[LAK] Cu2HgSnSe3S in Cm (remark: doubtful: it includes the strain energy of another functional's geometry): formation energy per atom = -0.3 eV per atom
[PET-OMAD-S (machine-learned potential)] Mg5Zn in R32: formation energy per atom = 0.0 eV per atom
[HSE] YLuO3 in R3c: formation energy per atom = -3.7 eV per atom
[rVV10] CdSbI in P2_1/m, atomically thin sheet, 1 layer: formation energy per atom = -0.4 eV per atom
[r2SCAN+rVV10] Sr2CoMoO6 in I4/m (remark: doubtful: it includes the strain energy of another functional's geometry): formation energy per atom = -2.6 eV per atom; vs experiment: formation enthalpy -2423 kJ/mol (powder, 298.15 K, drop solution calorimetry)
[GGA-PBEsol] MoAl4 in I4/m: formation energy per atom = -0.2 eV per atom
[HSE] Zr2CoGe2 in C2/m (remark: doubtful: it includes the strain energy of another functional's geometry): formation energy per atom = -0.7 eV per atom
[HSE] Hf3Pb in P6_3/mmc (remark: doubtful: it includes the strain energy of another functional's geometry): formation energy per atom = 0.0 eV per atom
[MACE-MPA-0+D3(BJ) (machine-learned potential)] TiSnSe4 in P2/c: formation energy per atom = -0.7 eV per atom
[HSE06+D3(BJ)] YSc2H3I6 in Cm: formation energy per atom = -1.5 eV per atom
[r²SCAN] Cs2AgCl7 in I4/mmm: formation energy per atom = -1.2 eV per atom
[GGA-PBEsol] Ru2AgCu3 in Amm2: formation energy per atom = 0.5 eV per atom
[mBEEF] PdNi5Te3Se5 in Cm (remark: doubtful: it includes the strain energy of another functional's geometry): formation energy per atom = -0.3 eV per atom
[r2SCAN+SOC] BaCuSe2 in P4/nmm: formation energy per atom = -1.3 eV per atom
[GGA-PBEsol] FrNbF6 in R-3: formation energy per atom = -3.2 eV per atom
[r2SCAN-L] CaCuAs in I4_1md (remark: doubtful: it includes the strain energy of another functional's geometry): formation energy per atom = -0.8 eV per atom
[HSE] Y2Rh2Zn in Immm: formation energy per atom = -0.9 eV per atom
[GGA-PBEsol] Ti2MoGe6 in C222: formation energy per atom = -0.4 eV per atom
[PET-OMAD-S (machine-learned potential)] SnC2Si5 in P-42m (remark: doubtful: it relaxed to a cell whose proportions differ from the given one's by over 8%): formation energy per atom = 0.3 eV per atom
[r²SCAN] In5AlP2As4 in P3m1: formation energy per atom = -0.4 eV per atom
[SG4] Mg3Y2Cu in P6_3/mmc (remark: doubtful: it includes the strain energy of another functional's geometry): formation energy per atom = -0.1 eV per atom
[GGA-PBEsol] Ni2InSn3 in P4_2/mcm: formation energy per atom = -0.2 eV per atom
[LDA] Pb2Cd2Sn4Te7S in Cm (remark: doubtful: it includes the strain energy of another functional's geometry): formation energy per atom = -0.3 eV per atom
[r2SCAN+SOC] Hf3NbCN2 in Imm2 (remark: doubtful: it includes the strain energy of another functional's geometry): formation energy per atom = -1.3 eV per atom